[revTPSS] AlB2-type vanadium diboride in P6/mmm: bulk modulus = 302 GPa; vs experiment: bulk modulus = 322 GPa
[AM05] CsCl-type thallous bromide: bulk modulus = 22 GPa; vs experiment: bulk modulus = 22.5 GPa
[HSE06+D3] CeOs₄P₁₂ in Im3̄: bulk modulus = 216 GPa; vs experiment: bulk modulus = 150 GPa (filled skutterudite, LaFe4P12 type, x-ray diffraction)
[r²SCAN, Reuss's bound, as under hydrostatic pressure] BaV₂O₆·H₂O in P2₁2₁2₁: bulk modulus = 31 GPa
[GGA-PBEsol] rock-salt calcium monotelluride in Fm3̄m: bulk modulus = 40 GPa; vs experiment: bulk modulus = 42 GPa (rock-salt)
[vdW-DF2] rock-salt yttrium monoantimonide: bulk modulus = 54 GPa; vs experiment: bulk modulus = 58 GPa
[PBEsol, Reuss's bound at 300 K, on the crystal relaxed again in that] LaRu₄Sb₁₂ in Im3̄: bulk modulus = 102 GPa; vs experiment: bulk modulus = 98 GPa
[HSE06, Reuss's bound, as under hydrostatic pressure] Ca2CuO3 in Immm: bulk modulus = 117 GPa
[vdW-DF-cx, Reuss's bound, as under hydrostatic pressure] triclinic CuWO4 in P-1: bulk modulus = 85 GPa; vs experiment: bulk modulus = 139 GPa (triclinic cuproscheelite, high-pressure powder x-ray diffraction)
[AM05, Reuss's bound, as under hydrostatic pressure] α-arsenic(III) telluride in C2/m: bulk modulus = 17 GPa; vs experiment: bulk modulus = 24 GPa (powder, high-pressure X-ray diffraction)
[r²SCANh, Reuss's bound, as under hydrostatic pressure] LiN3 in C2/m: bulk modulus = 35 GPa; vs experiment: bulk modulus = 19.1 GPa (equation of state)
[GGA-PBE] rock-salt sodium iodide: bulk modulus = 15 GPa; vs experiment: bulk modulus = 15.1 GPa (NaCl structure, 298 K, adiabatic)
[rVV10] rock-salt KCl in Fm-3m: bulk modulus = 21 GPa; vs experiment: bulk modulus = 17.4 GPa (rocksalt, 293 K)
[PBE+D3] cubic perovskite potassium trifluoromanganate: bulk modulus = 62 GPa; vs experiment: bulk modulus = 64.89 GPa (cubic perovskite, 298 K, adiabatic, from single-crystal elastic constants, ultrasonic pulse)
[DFT-LDA] AgAuTe4 in P2/c: bulk modulus = 41 GPa; vs experiment: bulk modulus = 41.1 GPa (low-pressure monoclinic P2/c, single crystal, 300 K, high-pressure XRD)
[DFT-LDA] hcp Zn in P63/mmc: bulk modulus = 98 GPa; vs experiment: bulk modulus = 60 GPa
[r²SCANh] iron(II) metasilicate in Pbca: bulk modulus = 92 GPa; vs experiment: bulk modulus = 101 GPa (ferrosilite (orthopyroxene))
[r²SCAN+D4] NaLiHSiB3O8 in P21/c: bulk modulus = 59 GPa
[GGA-PBEsol] CaTiSiO5 in C2/c: bulk modulus = 129 GPa; vs experiment: bulk modulus = 131.4 GPa (titanite A2/a, isothermal, high-pressure A2/a phase, fit to data above 3.6 GPa, K' fixed at 4, high-pressure X-ray diffraction)
[revPBE] rock-salt YS in Fm-3m: bulk modulus = 89 GPa; vs experiment: bulk modulus = 93 GPa (powder, high-pressure energy-dispersive XRD)
[DFT-LDA] half-Heusler zirconium nickel stannide: bulk modulus = 145 GPa
[rVV10] HoMnO3 in P63cm: bulk modulus = 159 GPa
[rVV10] cubic BaTiO3 in Pm-3m: bulk modulus = 166 GPa; vs experiment: bulk modulus = 200 GPa (cubic perovskite)
[PBE+D3] zinc-blende ZnS in F-43m: bulk modulus = 76 GPa; vs experiment: bulk modulus = 76.6 GPa (β)
[r²SCAN+D4] NbN in Fm-3m: bulk modulus = 330 GPa; vs experiment: bulk modulus = 348 GPa
[GGA-PBEsol] V2GeC in P63/mmc: bulk modulus = 199 GPa; vs experiment: bulk modulus = 165 GPa (MAX phase)
[vdW-DF2] gamma′-trinickel aluminide: bulk modulus = 151 GPa; vs experiment: bulk modulus = 179 GPa (from single-crystal elastic moduli)
[MS2, Reuss's bound, as under hydrostatic pressure] gillespite (BaFeSi₄O₁₀): bulk modulus = 82 GPa; vs experiment: bulk modulus = 62 GPa (gillespite I (tetragonal), single crystal, isothermal, static compression)
[r²SCAN+D4] NdScO3 in Pnma: bulk modulus = 177 GPa
[PBEsol, Reuss's bound, as under hydrostatic pressure] hexagonal magnesium diboride: bulk modulus = 147 GPa; vs experiment: bulk modulus = 151 GPa (X-ray powder diffraction in diamond anvil cell)
[revTPSS] fluorite-type AuIn₂: bulk modulus = 72 GPa
[revPBE+D3] TiBe12 in I4/mmm: bulk modulus = 145 GPa; vs experiment: bulk modulus = 117 GPa